According to r2SCAN, monoclinic RuGe$_{2}$ [No. 12] (+1% uniaxial strain along [100]) has a d$_{max}$ from Ge to its first coordination shell of 3.349 Å and a mean strain normal to the load axis of -0.242 %.
At the AM05 level, rhombohedral Pb$_{4}$CdS$_{3}$Se$_{2}$ [No. 160] shows a formation energy of -0.50 eV atom⁻¹.
At the HSE06 level, trigonal Si$_{5}$C [No. 156] (at 4 GPa) shows an average volume per atom of 16.1 A^3/atom.
At the r2SCAN level, orthorhombic Y$_{2}$Ru$_{2}$Ga [No. 71] shows a D(E) averaged from about 0.2 eV below to about 0.2 eV above E$_{F}$ of 0.714 states/eV per atom.
At the r2SCAN+rVV10 level, tetragonal Ru$_{2}$CuAl [No. 99] shows an average volume per atom of 12.9 A^3/atom.
At the PBEsol level, trigonal PtTe$_{2}$ [No. 164] (-2.4% biaxial strain in the (0001) plane, other dimensions held) (remark: without LO-TO splitting) shows a highest phonon wavenumber at q = 0 (without LO–TO splitting) of 181 cm^-1.
At the PBEsol level, BaSrFe2O6 [Fm-3m] shows a D(E) averaged from about 0.2 eV below to about 0.2 eV above E$_{F}$ of 0.220 states/eV per atom, a degree of spin polarisation around E$_{F}$ of -26.26 % and a largest atomic spin magnetic moment of 2.743 Bohr magnetons.
At the PBEsol+U level, NbVO5 [P4/nmm] (at 9 GPa) shows a calculated energy gap of 1.81 eV.
At the optB88-vdW level, TaMoCuPt [Pmmm] shows a D(E) averaged from about 0.2 eV below to about 0.2 eV above E$_{F}$ of 0.953 states/eV per atom and a mean magnitude of the group velocity on the Fermi surface of 3.738 10⁵ m/s.
According to PET-MAD-S 1.6 (machine-learned potential), tetragonal CaCu$_{2}$Zn$_{2}$ [No. 139] has a C$_{44}$ of 32.21 GPa, a VRH Poisson's ratio of 0.371, a longitudinal wave velocity of the polycrystalline aggregate of 4.159 km s⁻¹, an aggregate shear-wave velocity V$_{S}$ of 1.882 km s⁻¹ and a θ$_{D}$ from the mean sound velocity of 244.5 K.
According to PBEsol, tetragonal Mn$_{4}$Al$_{3}$Si [No. 123] (+1.5% biaxial strain in the (001) plane) has a min. optical phonon freq. at Γ (imag. as negative) of 126.0 cm^-1.
At the PET-MAD-S 1.6 (machine-learned potential) level, orthorhombic Ba$_{2}$Au$_{3}$Pb [No. 25] shows an isotropic shear modulus μ (Hill approximation) of 16.08 GPa, a VRH-averaged elastic modulus E of 42.58 GPa, a VRH Poisson's ratio of 0.324, a longitudinal wave velocity of the polycrystalline aggregate of 2.510 km s⁻¹, an aggregate shear-wave velocity V$_{S}$ of 1.282 km s⁻¹ and a θ$_{D}$ from the mean sound velocity of 137.1 K.
In the lab, ZrAs (P63/mmc) at ambient pressure shows a resistivity of 393 μΩ cm (powder, 300 K, four-lead). At the PBEsol level, TiP-type ZrAs [No. 194] (at 5 GPa) shows a ρ$_{ab}$ (phonon-limited, 300 K) of 24.68 μΩ·cm, a phonon resistivity ρ$_{ph}$ parallel to c at room temperature of 35.09 μΩ·cm, an EPC constant λ of 0.203 and a conduction-electron mean free path at room temperature of 10.81 nm.
At the HSE06 level, tetragonal CdNbPt$_{2}$ [No. 123] (remark: without LO-TO splitting) shows a highest phonon wavenumber at q = 0 (without LO–TO splitting) of 232 cm^-1.
According to PBEsol, FeGa2 [Fddd] has a bulk modulus K of 157 GPa.
Experimentally, unstrained Be (P63/mmc) has an electron–phonon coupling constant of 0.24 (crystalline state). At the PBEsol level, Be [P63/mmc] (+3.6% shear strain between [0001] and [11-20]) shows an EPC constant λ of 0.178 and a conduction-electron mean free path at room temperature of 56.67 nm.
At the PBEsol level, hexagonal ZrPd$_{2}$Mg [No. 194] shows a calculated energy gap of 0.00 eV.
At the LDA level, cubic Cu$_{5}$Al [No. 216] shows a D(E) averaged from about 0.2 eV below to about 0.2 eV above E$_{F}$ of 0.430 states/eV per atom.
Measurements on MgAu2Ga (P63/mmc) find a volume of 17.91 Å³/atom (297 K, diffraction). At the PBEsol level, tetragonal MgAu$_{2}$Ga [No. 123] shows an average volume per atom of 16.8 A^3/atom.
At the r2SCAN level, ScInN2 [C2/m] (-1.2% uniaxial strain along [001]) shows a calculated minimum direct energy gap of 1.802 eV.
At the PET-OMAD-S (machine-learned potential) level, tetragonal MoCuAl [No. 107] (remark: without LO-TO splitting) shows a highest phonon wavenumber at q = 0 (without LO–TO splitting) of 318 cm^-1.
At the HSE06 level, Pb2OFBr [Cmme] shows an average volume per atom of 22.5 A^3/atom.
According to rev-vdW-DF2, ordered Rb0.25K0.5Na0.25Br [P2/m, #10] has a formation energy of -1.92 eV atom⁻¹.
According to HSE06, tetragonal MgSc$_{2}$Ti [No. 123] (remark: without LO-TO splitting) has a highest phonon wavenumber at q = 0 (without LO–TO splitting) of 265 cm^-1.
At the MACE-MPA-0 (machine-learned potential) level, zinc blende GaSb (+2.25% shear strain between [110] and [001]) shows an E(ε) − E(0) of 1.692 meV per atom and a shearing stress of 0.807 GPa.
According to r2SCAN+D3(BJ), PoTeSe4 [P2/m] (+5.4% shear strain between [100] and [010]) has an E(ε) − E(0) of 7.470 meV per atom and a shearing stress of 1.553 GPa.
According to HSE06, Heusler MnPd$_{2}$In (+0.75% biaxial strain in the (001) plane) has a net magnetization of 1.17 Bohr magnetons per atom.
At the SCAN+rVV10 level, tetragonal CaCrMnP$_{2}$ [No. 119] (-3% biaxial strain in the (100) plane) shows a net magnetization of 0.71 Bohr magnetons per atom.
Measurements on FeB (Pnma) find a band gap of 0 eV (a metal, no gap). At the PBEsol level, orthorhombic FeB [No. 63] shows a calculated energy gap of 0.00 eV.
According to r2SCAN, orthorhombic B$_{4}$P$_{3}$Sb [No. 38] (+0.75% uniaxial strain along [001]) has a min. optical phonon freq. at Γ (imag. as negative) of 138.9 cm^-1, a directionally averaged lattice thermal conductivity κ$_{L}$ at room temperature of 153.4 W/m·K and an average lattice thermal conductivity of the isotopically pure crystal at room temperature of 173.5 W/m·K.
According to PBEsol, rhombohedral BaAg$_{2}$Al [No. 166] has a direction-averaged ρλ of 14.88 10⁻¹⁶ Ω m², a ρλ perpendicular to the c-axis of 11.26 10⁻¹⁶ Ω m², a c-axis resistivity–mean free path product of 41.80 10⁻¹⁶ Ω m², a VRH Poisson's ratio of 0.311, a longitudinal wave velocity of the polycrystalline aggregate of 3.455 km s⁻¹ and an aggregate shear-wave velocity V$_{S}$ of 1.808 km s⁻¹.
According to r2SCAN, tetragonal PdO [No. 131] has an isotropic shear modulus μ (Hill approximation) of 36.55 GPa, a VRH-averaged elastic modulus E of 102.8 GPa, a C$_{11}$ of 247.8 GPa, a C$_{12}$ of 99.27 GPa, a C$_{13}$ of 163.3 GPa and a C$_{33}$ of 353.2 GPa.